When β-manganese monoboride (transition: Curie) is calculated with PBE linear response, the paramagnetic Curie temperature θp from linear-response theory is 1199 K and the linear-response magnon bandwidth W is 490 meV. As measured, it has a Curie-Weiss temperature of 579 K (from the paramagnetic susceptibility, on a polycrystal).
When CaYMnGe2 (Cmcm) (transition: Néel) is calculated with PBE linear response, the paramagnetic Curie temperature θp from linear-response theory is -519 K and the linear-response magnon bandwidth W is 104 meV.
When Cr5VS8 (F-43m) (transition: Curie) is calculated with r2SCAN linear response, the paramagnetic Curie temperature θp from linear-response theory is 735 K, the linear-response magnon bandwidth W is 229 meV and the Dsw (linear response) is 330 meV Å².
When FeOF (Pmn21) (transition: Néel) is calculated with r2SCAN linear response, the paramagnetic Curie temperature θp from linear-response theory is -1586 K.
When Li2VO2 (P-3m1) is calculated with r2SCAN linear response, the paramagnetic Curie temperature θp from linear-response theory is -1213 K.
We ran PBE+U linear response on VO2 (vanadium dioxide) (Pca21) (transition: Curie) and found that its paramagnetic Curie temperature θp from linear-response theory is 318 K, its linear-response magnon bandwidth W is 302 meV and its Dsw (linear response) is 278 meV Å². Experiment gives VO2 (P42/mnm) a Curie-Weiss temperature of -629 K (fit above the metal-insulator transition).
When ZnCoSe2 (I-42d) (transition: Néel) is calculated with PBE+U linear response, the paramagnetic Curie temperature θp from linear-response theory is -285 K, the linear-response magnon bandwidth W is 50 meV and the spin-wave speed c from linear-response exchange parameters is 21.1 km s⁻¹.
When K2RuNbO6 (P4/mmm) (transition: Néel) is calculated with r2SCAN linear response, the paramagnetic Curie temperature θp from linear-response theory is -710 K, the linear-response magnon bandwidth W is 170 meV and the spin-wave speed c from linear-response exchange parameters is 74.3 km s⁻¹.
When MoTcFeB2 (Cmmm) (transition: Néel) is calculated with PBE linear response, the paramagnetic Curie temperature θp from linear-response theory is 8 K, the linear-response magnon bandwidth W is 128 meV and the spin-wave speed c from linear-response exchange parameters is 32.1 km s⁻¹.
When Mn2Co4InSb (P4/mmm) (transition: Curie) is calculated with PBE linear response, the paramagnetic Curie temperature θp from linear-response theory is 798 K, the linear-response magnon bandwidth W is 563 meV and the Dsw (linear response) is 635 meV Å².
When Nd2CrN3 (Immm) is calculated with r2SCAN linear response, the paramagnetic Curie temperature θp from linear-response theory is 270 K.
We ran r2SCAN linear response on CsFeO2 (P212121) (transition: Néel) and found that its paramagnetic Curie temperature θp from linear-response theory is -1577 K, its linear-response magnon bandwidth W is 190 meV and its spin-wave speed c from linear-response exchange parameters is 61.4 km s⁻¹.
We ran PBE linear response on NiPtO2 (R-3m) (transition: Curie) and found that its paramagnetic Curie temperature θp from linear-response theory is 305 K.
When CsRbNi2I6 (P63/mmc) (transition: Néel) is calculated with r2SCAN linear response, the paramagnetic Curie temperature θp from linear-response theory is -463 K, the linear-response magnon bandwidth W is 124 meV and the spin-wave speed c from linear-response exchange parameters is 58.0 km s⁻¹.
We ran PBE linear response on Mn2Se3 (P-3m1) (transition: Curie) and found that its paramagnetic Curie temperature θp from linear-response theory is 406 K.
We ran r2SCAN linear response on Fe2MnGa (P4/mmm) (transition: Curie) and found that its paramagnetic Curie temperature θp from linear-response theory is 1113 K.